First-principles data

hexagonal FeGe / vdW-DF-cx / computed energy band gap 0.00 eV [lab value: band gap 0 eV (hexagonal kagome (CoSn type), metallic, no gap)]
hexagonal Ba2AgCuAs2 (barium silver copper arsenide) [P-6m2] / AM05 / computed energy band gap 0.00 eV
orthorhombic Ba3SeTe2 [Immm] / DD-PBE0 / computed energy band gap 2.73 eV
Sr2AuBi [Fm-3m] / rSCAN / computed energy band gap 0.62 eV
tetragonal GaVO4 (gallium vanadium oxide) [I-4] / HSEsol / computed energy band gap 5.03 eV
orthorhombic P [Amm2] / revPBE0 / computed energy band gap 2.27 eV [lab value: P (black phosphorus, orthorhombic, Cmce): band gap 0.34 eV (direct, bulk, approximate)]
Ga2AlP2As [I-4m2], -2.25% biaxial strain in the (001) plane / DD-RSH-CAM / computed energy band gap 1.88 eV
monoclinic Ta-Ni-Ir compound Ta4NiIr7 [C2/m] / OFR2 / computed energy band gap 0.00 eV
trigonal BaLu2O3 (barium lutetium oxide) [P-3m1] / r2SCAN-L / computed energy band gap 0.00 eV
orthorhombic Mg2Se4TeZn3 [Imm2], P = 4 GPa / hybrid DFT (HSE06) / computed energy band gap 2.47 eV
tetragonal GeSi3Ti4Y4 [I4mm] / DFT (r2SCAN) / computed energy band gap 0.00 eV
La4RuIr [Cmmm] / hybrid DFT (HSE06) / computed energy band gap 0.00 eV
tetragonal MgCdZn2Te4 (magnesium cadmium zinc telluride) [P-4m2] / mBJ / computed energy band gap 2.28 eV
tetragonal TiZr5N6 (titanium zirconium nitride) [P4/mmm] / PBEsol+DMFT / computed energy band gap 0.00 eV
vacancy-ordered double perovskite Br6PtRb2 / DD-r2SCANH / computed energy band gap 3.34 eV
W3Al5 [Pmmm] / HSE03 / computed energy band gap 0.00 eV